DFT results

At the DD-r²SCANH level, C6H4BrNO2 (space group P1) (at 2 GPa) shows a calculated electronic band gap of 5.44 eV.
According to HSE03, Mn2Ir2Co2GaSi (space group P-4m2) has a calculated electronic band gap of 0.00 eV.
At the PBEsol+U level, lead hafnium oxide (space group Amm2, #38) (using the PbTiO3 cell parameters) shows a calculated electronic band gap of 2.51 eV. Experimentally, unstrained PbHfO3 (perovskite, Pbam) has a band gap of 3.4 eV (optical measurement).
At the vdW-DF2 level, HgPb3Se2Te2 (space group Cmmm, #65) shows a calculated electronic band gap of 0.00 eV.